DFT results

We ran r²SCAN on Mg2Zr2PdAuIn2 (space group P-4m2) and found that its reflectance at 589 nm is 44.74 %, its refractive index at 589 nm is 2.804, its extinction coefficient at 589 nm is 2.414, its refractive index at 193 nm is 1.400 and its extinction coefficient at 193 nm is 2.589.
When Zr4SiCdC2 (space group P-6m2) is calculated with PBEsol, the reflectance at 589 nm is 52.35 %, the refractive index at 589 nm is 2.622, the extinction coefficient at 589 nm is 2.982, the refractive index at 193 nm is 1.733 and the extinction coefficient at 193 nm is 2.310.
When Al2Ga2N3As (space group P3m1) is calculated with r²SCAN, the reflectance at 589 nm is 13.14 %, the refractive index at 589 nm is 2.074, the extinction coefficient at 589 nm is 0.321, the refractive index at 193 nm is 2.198 and the extinction coefficient at 193 nm is 1.779.
We ran r²SCAN on In2B4PSb5 (space group P3m1) and found that its reflectance at 589 nm is 36.51 %, its refractive index at 589 nm is 2.496, its extinction coefficient at 589 nm is 1.872, its refractive index at 193 nm is 1.278 and its extinction coefficient at 193 nm is 2.460.
When Pb3SnSe3Te (space group Amm2) (-2% biaxial strain in the (001) plane) is calculated with r²SCAN, the reflectance at 589 nm is 57.52 %, the refractive index at 589 nm is 5.886, the extinction coefficient at 589 nm is 2.829, the refractive index at 193 nm is 0.915 and the extinction coefficient at 193 nm is 1.411.
When HfMo2CrN4 (space group P3m1) is calculated with r²SCAN, the reflectance at 589 nm is 62.10 %, the refractive index at 589 nm is 2.284, the extinction coefficient at 589 nm is 3.650, the refractive index at 193 nm is 2.339 and the extinction coefficient at 193 nm is 1.700.
When GaAl2N3 (space group Imm2) is calculated with HSE06+BSE, the reflectance at 589 nm is 15.90 % and the refractive index at 589 nm is 2.326. In experiments on GaAl2N3 (alloy, P63mc), the refractive index is 2.211 (film, along c, prism coupling at 632.8 nm).
When ordered Cd0.5Mg0.5Se (space group Pmmn) (on the lattice of PbMgSe2) is calculated with HSE06, the reflectance at 589 nm is 24.04 %, the refractive index at 589 nm is 2.870, the refractive index at 193 nm is 2.358 and the extinction coefficient at 193 nm is 1.492.
When ZrNiGe2 (space group P4/nmm) is calculated with PBEsol, the reflectance at 589 nm is 55.02 %, the refractive index at 589 nm is 3.106, the extinction coefficient at 589 nm is 3.281, the refractive index at 193 nm is 1.655 and the extinction coefficient at 193 nm is 2.440.
We ran TPSS on alpha-chromium and found that its reflectance at 589 nm is 65.11 %, its refractive index at 589 nm is 4.760, its extinction coefficient at 589 nm is 4.626, its refractive index at 193 nm is 0.720 and its extinction coefficient at 193 nm is 2.029. In the lab, it shows a refractive index of 3.19 (at 633 nm).
When Ta2MoS4Se2 (space group P-6m2) (-1.5% biaxial strain in the (0001) plane) is calculated with r2SCAN+rVV10, the reflectance at 589 nm is 30.38 %, the refractive index at 589 nm is 3.379, the extinction coefficient at 589 nm is 0.490, the refractive index at 193 nm is 2.089 and the extinction coefficient at 193 nm is 2.070.
When Cr3Ge (space group Pm-3n) is calculated with PBEsol, the reflectance at 589 nm is 64.66 %, the refractive index at 589 nm is 3.757, the refractive index at 193 nm is 1.959 and the extinction coefficient at 193 nm is 2.092.
When rhombohedral graphite (carbon) (space group R-3m) (+2% uniaxial strain along [0001]) is calculated with rev-vdW-DF2, the reflectance at 589 nm is 27.76 %, the refractive index at 589 nm is 2.558, the extinction coefficient at 589 nm is 1.227, the refractive index at 193 nm is 0.945 and the extinction coefficient at 193 nm is 0.415. As measured, unstrained C (diamond, Fd-3m) has a refractive index of 2.4 (visible).
When Mg3Lu4Ga (space group P4/mmm) is calculated with PBEsol, the reflectance at 589 nm is 56.70 %, the refractive index at 589 nm is 2.330, the extinction coefficient at 589 nm is 3.230, the refractive index at 193 nm is 1.098 and the extinction coefficient at 193 nm is 2.135.
When epsilon1-Cu3Ge (space group Pmmn) is calculated with SCAN, the reflectance at 589 nm is 51.31 %, the refractive index at 589 nm is 2.938, the extinction coefficient at 589 nm is 2.938, the refractive index at 193 nm is 1.476 and the extinction coefficient at 193 nm is 2.087.
We ran SCAN+rVV10 on AuIn2SnBi (space group P3m1) and found that its reflectance at 589 nm is 78.91 %, its refractive index at 589 nm is 1.608, its extinction coefficient at 589 nm is 4.868, its refractive index at 193 nm is 0.617 and its extinction coefficient at 193 nm is 1.864.
When FePdAs (space group P4/nmm) (on the lattice of FePdP) is calculated with PBEsol, the reflectance at 589 nm is 50.33 %, the refractive index at 589 nm is 2.916, the extinction coefficient at 589 nm is 2.854, the refractive index at 193 nm is 2.030 and the extinction coefficient at 193 nm is 1.745.
When moissanite-6H (silicon carbide) is calculated with HSE06+BSE, the reflectance at 589 nm is 20.95 % and the refractive index at 589 nm is 2.688. Experimentally, SiC (P63mc) has a refractive index of 2.67 (α, 6H).
We ran HSE06+BSE on CsRbLa2O4 (space group P-6m2) (-2% uniaxial strain along [1-100]) and found that its reflectance at 589 nm is 11.97 % and its refractive index at 589 nm is 2.058.
We ran PBEsol on MnAu5 (space group Pmmn) (spins alternating (010) planes) and found that its reflectance at 589 nm is 70.95 %, its refractive index at 589 nm is 1.830, its extinction coefficient at 589 nm is 4.145, its refractive index at 193 nm is 1.519 and its extinction coefficient at 193 nm is 1.469.
We ran PBEsol on PdPt3Sn8 (space group Pm-3m) and found that its reflectance at 589 nm is 59.29 %, its extinction coefficient at 589 nm is 3.663 and its extinction coefficient at 193 nm is 2.276.
We ran mBEEF on Hf2ZrVO8 (space group P-42m) and found that its reflectance at 589 nm is 17.94 %, its refractive index at 589 nm is 2.470, its extinction coefficient at 589 nm is 0.011, its refractive index at 193 nm is 2.428 and its extinction coefficient at 193 nm is 1.118.
We ran MS2 on 1T-titanium diselenide (space group P-3m1) (-1.5% uniaxial strain along [1-100]) and found that its reflectance at 589 nm is 37.30 %, its refractive index at 589 nm is 2.058, its extinction coefficient at 589 nm is 1.944, its refractive index at 193 nm is 1.118 and its extinction coefficient at 193 nm is 1.593. Experiment gives unstrained TiSe2 (P-3m1) a refractive index of 5.92.
We ran OFR2 on Hf2V6SiGe3 (space group C2) and found that its reflectance at 589 nm is 55.73 %, its refractive index at 589 nm is 3.217, its refractive index at 193 nm is 1.972 and its extinction coefficient at 193 nm is 2.425.